DFT results

formula & space group & case & theory & remark & result & measured \\
\hline
trigonal BiBr$_{3}$ & No. 162 & - & vdW-DF-cx & - & hole conductivity effective mass (directional harmonic mean) 1.253 m_e & - \\
TaW2Si6 & C2/m & (100) surface, 7.9 Å film & GGA-PBEsol & - & workfunction 4.34 eV & - \\
A15 Nb3Pb & Pm-3n & neutral H interstitial, 32-atom cell & LDA & - & mean density of states in a window of roughly ±0.4 eV centred on E$_{F}$ 1.108 states/eV per atom & - \\
(11$\bar{2}$0)-oriented rhombohedral BaMgC$_{2}$O$_{6}$ surface & No. 166 & slab thickness = 7.5 Å & r²SCAN & - & CBM depth below vacuum 2.31 eV & - \\
cubic Al & No. 225 & Zn$_{\mathrm{Al}}$ defect, substituted fraction x = 1/27 & r²SCAN & doubtful & ΔE$_{sub}$ 0.04 eV & - \\
bcc Sn & Im-3m & - & PET-MAD-S 1.6 (machine-learned potential) & - & mean atomic volume 26.6 Å³/atom & Sn (I41/amd): volume 27.06 Å³/atom (298 K, diffraction) \\
orthorhombic ordered TiSi$_{0.5}$Ge$_{0.5}$ & No. 65 & Nb$_{\mathrm{Ti}}$ defect, 6.25% Nb-doped & GGA-PBEsol & - & unit-cell edge length a 3.632 Å; b-axis length 4.369 Å; unit-cell edge length c 7.531 Å; doped-site bond distance d$_{avg}$, averaged over the 12 nearest neighbours 2.799 Å; ΔV/V (per-atom volumes) 0.594 % & - \\
TaW & Cmmm & (010) surface, 13.9 Å film & vdW-DF-cx & doubtful: it includes the strain energy of another functional's geometry & surface energy per unit area 3.32 J/m² & - \\
trigonal ordered Mg$_{0.5}$Cd$_{0.5}$S & No. 156 & As$_{\mathrm{S}}$ defect (next to 3 Cd and 1 Mg), substituted fraction x = 1/18 & r²SCAN0 & - & calculated E$_{LUMO}$ − E$_{HOMO}$ 1.640 eV; total spin moment per cell 1 Bohr magnetons; maximum atom-resolved spin moment 0.307 Bohr magnetons & - \\
trigonal Mg$_{2}$ZnO$_{3}$ & No. 164 & Cu$_{\mathrm{Mg}}$ defect (site 3 of 3), substituted fraction x = 1/16 & r²SCAN+D4 & - & total spin moment per cell 1 Bohr magnetons; maximum atom-resolved spin moment 0.620 Bohr magnetons & - \\
orthorhombic HfPtS$_{2}$Se$_{2}$ & No. 44 & - & GGA-PBE & - & unit-cell edge length a 7.405 Å; b-axis length 7.537 Å; unit-cell edge length c 9.939 Å & - \\
O3-NaTiO2 & R-3m & (11-20) surface, 9.0 Å film & GGA-PBE & - & mean nearest-neighbor separation 2.059 Å; extent of the slab's atomic coordinates along the surface normal 8.067 Å; shortest nearest-neighbor distance 1.921 Å & - \\